DFT results

[r2SCAN+rVV10+SOC] HfTaTeSSe₂ (Pm), -1.2% (001) biaxial strain: computed band gap Eg = 0.00 eV
[HSE03] η-AuSn₄ (Ccce): computed band gap Eg = 0.00 eV
[HSE] MoGe₃S₄Se₄ (P3m1): computed band gap Eg = 0.00 eV
[M06-SX] InBPAs (R3m): computed band gap Eg = 0.00 eV
[r2SCANh] ordered GaTe₀.₅Se₀.₅ (P6̄m2), P6̄m2-ordered, unlike-pair fraction 0%: computed band gap Eg = 1.31 eV [experiment: GaTe0.5Se0.5 (alloy, monoclinic, C2/m): band gap 1.8 eV (nanostructure, photoluminescence)]
[ωB97X] LiCdCl3 (C2/m): computed band gap Eg = 9.64 eV
[HSE] zirconium gold antimonide (ZrAuSb) (Pnma): computed band gap Eg = 0.00 eV
[GW (G0W0 from r2SCAN)] ordered Si₀.₅Sn₀.₅ (P3m1): computed band gap Eg = 0.94 eV